Computed values

[HSE06 hybrid DFT] GaBiTeO6 (P312): calculated Eg^dir = 3.83 eV, bandgap calculated with spin–orbit coupling (SOC) = 3.02 eV, density = 7.24 g cm⁻³, energy above the lowest-energy combination of other phases = -34 meV/atom [measured: band gap 3.49 eV (298 K, UV-vis diffuse reflectance)]
[HSE06 hybrid DFT] Hf3SnO8 (P2): calculated Eg^dir = 5.70 eV, bandgap calculated with spin–orbit coupling (SOC) = 5.58 eV